Ge2SSe3 [C2], +0.8% uniaxial strain along [001] by DFT-PBE → a-axis lattice constant 11.08 Å, unit-cell parameter b 6.094 Å, cell parameter along the c axis 6.000 Å, D_calc 3.980 g/cm3, average nearest-neighbor distance ⟨d_NN⟩ 2.332 Å, min. Ge–1NN distance 2.266 Å
TiPdSi2 [Pmc21], -1.5% biaxial strain in the (001) plane by DFT-PBEsol → DOS near E_F (about ±0.2 eV) 0.460 states/eV per atom, strain energy E_s 4.178 meV atom⁻¹, mean in-plane stress σ_∥ (positive = tensile) -3.008 GPa
Al3 As2 In1 P2 [Fmm2] by PBEsol+D3(BJ) (remark: doubtful: it includes the strain energy of another functional's geometry) → E_form -0.36 eV/atom
Nb1 O6 Pb2 Ti1 [P4/mmm] by revTPSS → DOS near E_F (about ±0.2 eV) 0.239 states/eV per atom
Ca2 H3 O6 P1 [P-62m], +2.4% [0001] uniaxial strain by DFT (LDA) → mean atomic volume 9.8 Å^3/atom
ScPb2SbO6 [P4/mmm], +3.6% biaxial strain in the (100) plane by DFT-r2SCAN → harmonic average of the effective mass of holes over crystal directions 0.617 m0, strain energy E_s 29.83 meV atom⁻¹, mean in-plane stress σ_∥ (positive = tensile) 9.379 GPa
Y2ScAsN4 [Pmm2] by DFT-PBE → longest N bond length in the first coordination shell 2.381 Å
C5 Si4 Sn1 [R3m], biaxially strained by +1% in the (0001) plane by GFN1-xTB (tight binding) → electron band mass 0.66 m0
Ag1 Mo7 [Im-3m] by SCAN → mean atomic volume 15.7 Å^3/atom
Li2OsFeN6 [R-3] by MACE-MPA-0 (machine-learned potential) (remark: without LO-TO splitting) → highest phonon wavenumber at q = 0 (without LO–TO splitting) 695 cm-1
CaAgAs [P63/mmc] by DFT-HSE06 → calculated E_g (direct) 0.432 eV
As2 Pb1 Sn1 [R3m] by PBE+D3(BJ) → mean atomic volume 33.7 Å^3/atom
Si5C3Ge2 [R3m] by DFT (LDA) → a-axis lattice constant 3.324 Å, cell parameter along the c axis 44.40 Å, D_calc 3.773 g/cm3, average nearest-neighbor distance ⟨d_NN⟩ 1.971 Å
AgInFe2Te4 [I-42m] by DFT-PBEsol → net magnetization 0.00 Bohr magnetons per atom
Ba2 O9 Sr1 Ti3 [Cmmm], -0.75% [001] uniaxial strain by rigid-ion Morse (force field) → strain energy E_s 0.320 meV atom⁻¹, longitudinal stress in uniaxial tension (+) or compression (−) -1.097 GPa
Cd2 Hg1 S3 [P6_3mc] by DFT-PBE → mean atomic volume 26.4 Å^3/atom
Ag2 Na1 S4 Sb1 [I-42m] by PET-OMAD-S (machine-learned potential) → C44 11.24 GPa, ν_H 0.404, longitudinal wave speed c_L in a polycrystal 3.487 km s⁻¹, polycrystalline transverse sound velocity 1.401 km s⁻¹, elastic Debye temperature θ_D 162.7 K
GeSb2Te4, sheet, +3% biaxial strain in its plane by DFT-HSE06 (remark: doubtful: the step to a band edge, which was taken from another method's bands, may not hold here) → calculated E_g (direct) 0.547 eV
Ge2 Si1 Sn1 [R3m], biaxially strained by +2% in the (0001) plane by GFN1-xTB (tight binding) → mean atomic volume 26.0 Å^3/atom
Mo2 S3 Se1, atomically thin sheet by DFT (LDA) (remark: doubtful) → EA 4.02 eV
Al4 Co2 Rh1 Ru1 [Pmm2], +0.8% [010] uniaxial strain by PET-OMat-S (machine-learned potential) → mean atomic volume 12.7 Å^3/atom
orthorhombic La2TiO5, -1% [100] uniaxial strain by PET-OMat-S (machine-learned potential) → strain energy E_s 0.529 meV atom⁻¹, longitudinal stress in uniaxial tension (+) or compression (−) -1.082 GPa
Al1 Cu4 Ni2 Pt1 [R-3m] by DFT-PBEsol → E_form -0.13 eV/atom
C7 Si1 [P-43m], biaxially strained by -1% in the (001) plane by PET-MAD-S 1.6 (machine-learned potential) → strain energy E_s 3.818 meV atom⁻¹, mean in-plane stress σ_∥ (positive = tensile) -8.969 GPa
C1 Fe2 In2 Se1 [P4mm] by revTPSS (remark: doubtful: it includes the strain energy of another functional's geometry) → E_form 0.10 eV/atom
W4S5Se3 [P3m1], -1.5% biaxial strain in the (0001) plane, other dimensions held by DFT (LDA) → calculated energy gap 0.70 eV
Ti2GeO6 [C222] by revPBE → mean atomic volume 19.5 Å^3/atom
Y2RhZn [P4/mmm], -3% biaxial strain in the (001) plane by WC → mean atomic volume 19.9 Å^3/atom
α-quartz silicon dioxide [P3_121], -2% [0001] uniaxial strain by DFT-PBE → mean atomic volume 12.4 Å^3/atom [lab value: unstrained SiO2 (P3221): volume = 12.57 Å³/atom (diffraction)]
lead metaantimonate (PbSb2O6) [R3] by DFT-PBEsol → elastic Debye temperature θ_D 267.6 K
zinc telluride (ZnTe), external pressure of 1 GPa by DFT-PBE → a-axis lattice constant 6.136 Å, D_calc 5.549 g/cm3, average nearest-neighbor distance ⟨d_NN⟩ 2.657 Å, min. Zn–1NN distance 2.657 Å, longest Zn bond length in the first coordination shell 2.657 Å, volumetric change -2.157 % [lab value: ZnTe (F-43m) at ambient pressure: a = 6.104 Å (300 K), density = 5.636 g/cm³ (300 K)]
CsNaSe [F-43m] by HSE06@PBE → calculated E_g (direct) 2.728 eV